According to PBE, MgPb$_{3}$Se$_{3}$SnTe$_{2}$ (Cm) (remark: doubtful: the cell and its end members may not have kept one structure) has an energy of mixing ΔE$_{mix}$ (reference states: MgPb$_{4}$Se$_{3}$Te$_{2}$ and MgSn$_{4}$Se$_{3}$Te$_{2}$, both in space group Cm) of -0.647 meV per atom.

According to PBE+D3(BJ), BiS$_{3}$Sb (P2$_{1}$/m) has a calculated smallest valence-to-conduction band gap at the same k-point of 0.491 eV.

According to PBE, a film, in (010) orientation, of GeNi$_{2}$Si (≈12-Å-thick layer with the outermost Ge substituted by Ta, indices in the ordered crystal's lattice basis) has a D(E) averaged from about 0.2 eV below to about 0.2 eV above E$_{F}$ of 0.609 states/eV per atom.

At the revTPSS level, the (1 0 0) facet of GeO$_{4}$Sn (P$\bar{4}$2$_{1}$m) (slab thickness = 9.2 Å) (remark: doubtful: it includes the strain energy of another functional's geometry) shows a γ$_{surf}$ of 1.1 J/m².

According to PBEsol, a neutral Ga antisite on the N site (Ga$_{\mathrm{N}}$) (next to 3 Al and 1 Ga) in AlGaN$_{2}$ (P3m1) (36-site supercell) has a total magnetization of the cell of 2 μ_B and a highest spin moment of any atom of 0.234 μ_B.

According to PET-OMAD-S (machine-learned potential), N$_{6}$Nb$_{2}$Ta$_{3}$V (P31m) has a C$_{44}$ of 186.8 GPa, a maximum phonon frequency at Γ (simulation cell) of 694.0 cm-1 and an energy of mixing ΔE$_{mix}$ (reference states: TaNbN$_{2}$ and TaVN$_{2}$, both in space group P31m) of -6.765 meV per atom.

Measurements on Ru (P63/mmc) find a volume of 13.57 Å³/atom (diffraction). At the PET-OMat-S (machine-learned potential) level, Ru (ruthenium) (Cmcm) shows a mean atomic volume of 14 Å³ per atom.

According to PBEsol, a Nb-for-Zr substitution (Nb$_{\mathrm{Zr}}$) (site 1 of 3) in N$_{6}$TiZr$_{5}$ (Pmmm) (1 out of 10) has a D(E) averaged from about 0.4 eV below to about 0.4 eV above E$_{F}$ of 0.358 states/eV per atom.

According to SevenNet-l3i5 (machine-learned potential), a Cd-for-Ag substitution (Cd$_{\mathrm{Ag}}$) in AgCaP (P$\bar{6}$2m) (1 out of 9) has a substitutional energy of 0.0 eV.

At the PBE level, a neutral Si vacancy (next to 6 Si, 4 Ti and 2 Zr) in ZrTi3Si8 (Amm2) (36-atom cell) shows a D(E) averaged from about 0.4 eV below to about 0.4 eV above E$_{F}$ of 0.316 states/eV per atom.

At the vdW-DF-C09 level, a nanosheet of AsBi$_{2}$Sb$_{3}$Se$_{4}$Te$_{5}$ (remark: doubtful) shows a conduction band minimum below the vacuum level of 4.4 eV.

According to PET-OMat-S (machine-learned potential), neutral interstitial H (H$_{\mathrm{i}}$) in CdO (cadmium oxide) (Fm$\bar{3}$m) (Cd-rich case, periodic cell with 32 atoms) has a defect formation energy of 0.5 eV.

At the LDA level, VTaTe4 (P2/m) shows a D(E) averaged from about 0.2 eV below to about 0.2 eV above E$_{F}$ of 0.686 states/eV per atom, a DOS spin polarization near E$_{F}$ of 6.62 % and a highest spin moment of any atom of 0.830 μ_B.

According to PBE, a neutral Sb antisite on the As site (Sb$_{\mathrm{As}}$) (site 2 of 4) in As$_{4}$Ga$_{5}$Sb (Cm) (30 atoms per supercell, pure elements as reference) (remark: doubtful: it includes the strain energy of another functional's geometry) has a defect formation energy of 0.6 eV.

At the SevenNet-0 (machine-learned potential) level, a C-for-N substitution (C$_{\mathrm{N}}$) (site 2 of 8) in Ge$_{3}$N$_{8}$Si$_{2}$Ti (Pm) (1 out of 24) shows a substitutional energy of 3.2 eV.

At the PBEsol level, the (1 1 0) facet of AlCoCu (F$\bar{4}$3m) (slab thickness = 3.9 Å) shows a work function of 4.1 eV.

At the vdW-DF2 level, a neutral missing K atom (v$_{\mathrm{K}}$) in CsF$_{2}$K (P4/mmm) (32-site supercell) shows a calculated largest gap near E$_{F}$ of 5.268 eV and a calculated gap between the highest occupied and lowest unoccupied levels of 0.000 eV.

According to HSE06, BiSbTe$_{3}$ (P2/m) has a calculated smallest valence-to-conduction band gap at the same k-point of 0.353 eV.

Measurements on the (110) surface of ZnSe (F-43m) find a surface energy of 0.6 J/m² ((110) face, fracture energy, fracture experiments). At the PET-OMat-S (machine-learned potential) level, the (110) surface of zinc-blende ZnSe (F-43m) (12.0 Å film) shows a γ$_{surf}$ of 0.3 J/m².

According to PBEsol, the (1 1 0) facet of Ag$_{2}$Sr (Imma) (slab thickness = 6.0 Å) has a D(E) averaged from about 0.2 eV below to about 0.2 eV above E$_{F}$ of 0.411 states/eV per atom.

At the HSE06@PBE level, the (11$\bar{2}$0) facet of BeS$_{3}$Zn$_{2}$ (P3m1) (slab thickness = 5.5 Å) shows a calculated smallest valence-to-conduction band gap at the same k-point of 3.769 eV.

Experiment gives MnSe (P63/mmc) a = 3.87, c = 6.3 Å (NiAs type, powder, 4.2 K, neutron diffraction). At the PBE level, NiAs-type manganese selenide shows an a-axis length of 3.787 Å and a c-axis lattice parameter of 6.178 Å.

According to PBE, a (111) film of Fe (about 10 Å thick, with Ru for the outermost Fe) (remark: doubtful) has a work function of 5.0 eV.

According to LDA, MoN$_{6}$NbWZr$_{3}$ (Cm) (remark: doubtful: it includes the strain energy of another functional's geometry) has an E$_{f}$ of -1.4 eV/atom.

According to PET-MAD-S 1.6 (machine-learned potential), a neutral C interstitial in TaC (P63mc) (32-atom cell, C-rich) has a defect formation energy of 2.1 eV.

In experiments on Ti2CS (P63/mmc), the band gap is 0 eV (MAX phase, a metal, no gap). At the r2SCAN level, Ti2CS (P63/mmc) shows a calculated band gap E$_{g}$ of 0.0 eV.

At the PBE level, the (0 1 0) facet of GePt$_{2}$Si (Pmc2$_{1}$) (slab thickness = 6.1 Å) shows a nearest-neighbor distance averaged over all atoms of 2.388 Å, a separation of the film's two opposite outermost atomic planes of 4.513 Å and a minimum distance between any two atoms of 2.331 Å.

According to PBE, the (1 1 0) facet of MoB$_{4}$ (molybdenum tetraboride) (Immm) (slab thickness = 5.1 Å) has a work function of 4.9 eV.

According to MS2, BaO$_{6}$PbSnTi (F$\bar{4}$3m) has an E$_{f}$ of -2.5 eV/atom.

According to PBE, FeGeHf (P$\bar{6}$2m) has a mean atomic volume of 15 Å³ per atom.

At the HSE06 level, the (1 0 0) facet of BaBiBrO$_{2}$ (I4mm) (slab thickness = 6.1 Å) shows an E$_{vac}$ − E$_{VBM}$ of 5.5 eV.

At the r2SCAN level, a sheet of Mo4SeS5Te2 (remark: doubtful) shows a conduction band minimum below the vacuum level of 4.2 eV.